DFT results

Sc2AgGeN4 (P-6m2, no. 187)
functional: revPBE
computed electronic band gap: 0.0 eV

Rb2PbCl6 (Fm-3m)
functional: PBEsol+D3(BJ)
bulk modulus K: 19 GPa

ZrFe6Ge6 (P6/mmm, no. 191), (11-20) plane strained biaxially by -1.2%
functional: PBEsol
V/N: 13 A^3/atom
measured: unstrained ZrFe6Ge6 (P6/mmm): volume = 13.59 Å³/atom (diffraction)

Ga2AlAs3 (Imm2, no. 44), under uniaxial strain of +2% in the [010] direction
functional: PBEsol
remark: without LO-TO splitting
highest phonon wavenumber at q = 0 (without LO–TO splitting): 349 cm^-1

TiTa5Ru6 (P2/m, no. 10)
functional: PBE
enthalpy of formation: -0.4 eV atom⁻¹

Eu2Ge5N8 (Pmn21, no. 31)
functional: PBE+U
enthalpy of formation: -0.5 eV atom⁻¹

ordered Ga0.4Al0.6P0.4As0.6 (Imm2, no. 44), (100) plane strained biaxially by -3%
functional: PBE
a-axis lattice constant: 4.068 Å
lattice constant b: 19.35 Å
unit cell dimension c: 5.473 Å
calculated density: 3.909 g cm⁻³
average nearest-neighbor distance: 2.380 Å
shortest As nearest-neighbour distance: 2.424 Å

WMo2Si6 (C222, no. 21), (010)-plane biaxial strain: +1.5%, cell clamped out of plane
functional: PBEsol
elastic strain energy: 10.13 meV atom⁻¹
⟨σ∥⟩ (tension positive): 8.026 GPa

CsCl-type ruthenium monoaluminide
functional: LDA
electronic density of states near the Fermi level (within about 0.2 eV): 0.750 states/eV per atom
mean magnitude of the group velocity on the Fermi surface: 5.833 10⁵ m/s

ordered Mg0.5Cd0.25Hg0.25Te (Cm, no. 8), (001) plane strained biaxially by +1.5%
functional: PBEsol+D3(BJ)
computed smallest direct gap: 0.905 eV

VWC2 (P3m1, no. 156), cell parameters taken from TaWC2
functional: r²SCAN
DOS at the Fermi level: 0.687 states/eV per atom
mean magnitude of the group velocity on the Fermi surface: 3.158 10⁵ m/s

CaCdZn10 (P6/mmm, no. 191), under uniaxial strain of +1.2% in the [11-20] direction
functional: LDA
electronic density of states near the Fermi level (within about 0.4 eV): 0.336 states/eV per atom

spinel trigermanium tetranitride
functional: PBE
V/N: 10 A^3/atom

InAlSb2 (R3m), -1% uniaxial strain along [0001]
functional: SevenNet-0+D3(BJ) (machine-learned potential)
lowest optical phonon frequency at Γ (imaginary shown as negative): 45.29 cm^-1

dizinc stannate (Pbam, no. 55), (001)-plane biaxial strain: +1%, cell clamped out of plane
functional: HSE06@PBE
computed smallest direct gap: 2.933 eV

Ge2Sb2Se5 (Cm)
functional: PBE
enthalpy of formation: -0.2 eV atom⁻¹